Calculated properties

At the WC level, rock-salt HfC shows a calculated energy band gap of 0.0 eV. According to HSEsol, the (1 0 0) facet of Ca<sub>2</sub>B<sub>2</sub>SiO<sub>7</sub> (P-42<sub>1</sub>m) (film thickness 7.1 Å) has a calculated energy band gap of 6.0 eV. At the r²SCAN+D4 level, Cu<sub>3</sub>O (P-31m) shows a calculated energy band gap of 0.0 eV. At the HSE level, the (11-20) facet of Hf<sub>2</sub>GaC (R-3m) (film thickness 8.1 Å) shows a calculated energy band gap of 0.0 eV. At the HSE level, the (1 1 0) facet of In<sub>6</sub>PSb<sub>5</sub> (C2/m) (film thickness 7.9 Å) shows a calculated energy band gap of 0.7 eV. At the MS1 level, BaSrTi<sub>2</sub>O<sub>6</sub> (Imm2) (remark: doubtful) shows a calculated energy band gap of 2.3 eV. As measured, BaSrTi2O6 (alloy, Pm-3m) has a band gap of 3.46 eV (film, optical absorption edge). According to HSE, Ru<sub>5</sub>Rh (P-6m2) has a calculated energy band gap of 0.0 eV. According to HSE, the (1 0 0) facet of InAlS<sub>2</sub> (C2) (film thickness 5.0 Å) has a calculated energy band gap of 3.5 eV. At the WC level, the (0 1 0) facet of Sr<sub>2</sub>ZnGeN (P2<sub>1</sub>/m) (film thickness 9.4 Å) shows a calculated energy band gap of 0.0 eV. According to WC, AuRhGeS4 (Imma) has a calculated energy band gap of 0.5 eV. According to r²SCAN+rVV10, Rh<sub>5</sub>NiIn<sub>6</sub> (P2/m) has a calculated energy band gap of 0.0 eV. According to LDA, the (10-10) surface of NiGe (P6/mmm) (10.0 Å film) has a calculated energy band gap of 0.0 eV.